First-principles data

formula	space group	system	functional	remark	volume [Å³/atom]	measured
WIn2PO8	Cmmm, orthorhombic	-	MS1	-	11.1	-
Ti4GaSi	I422	-	MACE-MPA-0 (machine-learned potential)	-	15.9	-
InGaZnO4	R3m, rhombohedral	-3% biaxial strain in the (0001) plane	vdW-DF3-opt2	-	11.5	-
PtIr2	P-3m1, trigonal	-	HISS+SOC	-	14.2	-
BaZn3Al	I4mm, tetragonal	-	r2SCAN	-	22.4	-
PdCuMg2	P4/mmm	-	r2SCAN	-	15.5	-
K3AuI2	I4/mmm	-	HISS+SOC	-	43.5	-
Sr2CdP2	Cmc21, orthorhombic	-	MS0	-	27.3	-
Cs2TeBr3Cl3	Cm, monoclinic	-	PBEsol+D3(BJ)	-	29.9	-
Ga4As2BiP	I-4, tetragonal	+1.6% biaxial strain in the (110) plane	HSE12s	-	24.7	-
Co3Al	I4/mmm, tetragonal	-	PBEsol	-	11.0	-
Ba2ZrTiN4	P4mm, tetragonal	-	r2SCAN	-	17.1	-
AlInGa4P2Sb4	Cm, monoclinic	-	r2SCAN	-	27.0	-
YHf2NbO8	I-4, tetragonal	-	HSE06	-	11.6	-
SrMn2Sb2	P-3m1, trigonal	+2% biaxial strain in the (0001) plane	HISS	not the ground state; doubtful: it relaxed to a cell whose proportions differ from the given one's by over 8%	30.6	-
Mg7Sn	Fm-3m, cubic	-	PBEsol	-	22.5	-
Si2CGe	Pmm2, orthorhombic	-2.25% uniaxial strain along [010]	optPBE-vdW	-	15.8	-
CSi3	P-4m2, tetragonal	-	LDA	-	14.3	-
KTaAs2	I-42d, tetragonal	-	r2SCAN	-	33.7	-
SrS2	I4/mcm, tetragonal	at 1.5 GPa	PBEsol	-	22.5	-
ordered NbAs0.125P0.875	Cmm2, orthorhombic	-	HSE06	-	15.8	-
KNaAg2C4N4	P2/m	at 4 GPa	LDA	-	14.4	-
Ba2LaRuO6	R-3, rhombohedral	+2% uniaxial strain along [0001]	HSE06	not the ground state	15.6	unstrained Ba2LaRuO6 (P-1): volume 15.59 Å³/atom (diffraction)
SrCa2Mg6N6	P-31m	-	r2SCAN	-	13.5	-